Calculated properties

compound; symmetry; theory; result; lab value
Nb3Fe8Pt; R3m, rhombohedral; r2SCAN; calculated E_gap 0.00 eV; -
FrNbOBr4; C2; r²SCAN+rVV10; atomic volume 30.1 A^3/atom; -
CuInSnSe4; Imma, orthorhombic; r²SCAN+rVV10 shifted to the HSE06 gap; "calculated E_onset − Eg 0.32 eV; lowest photon energy with direct absorption coefficient α_dir ≥ 10 μm⁻¹ 1.51 eV; α_dir(589 nm) 14 per μm; ideal solar cell efficiency η (thickness L = 0.5 μm, direct absorption) 12.5 %"; -
Na2Ag2ThTe4; C2/m, monoclinic; r²SCAN+rVV10; "shortest Ag–Te distance 2.82 angstrom; shortest Th–Te distance 3.13 angstrom; shortest Na–Te distance 3.18 angstrom"; -
PtC8H12S4; P-1; r²SCAN+rVV10; atomic volume 11.2 A^3/atom; volume 11.54 Å³/atom (100 K, diffraction)
SmFeSi; P4/nmm; r2SCAN; total magnetic moment μ_tot excluding 4f electrons 0.00 μB per formula unit; -
CuMg4O5; I4/mmm, tetragonal; r²SCAN+U; "volume magnetization μ0M 0.12 T; DOS spin polarization at EF -100 %"; -
Rh2SnP; Pmmn, orthorhombic; r2SCAN; "shortest Rh–P distance 2.32 angstrom; shortest Rh–Sn distance 2.77 angstrom"; -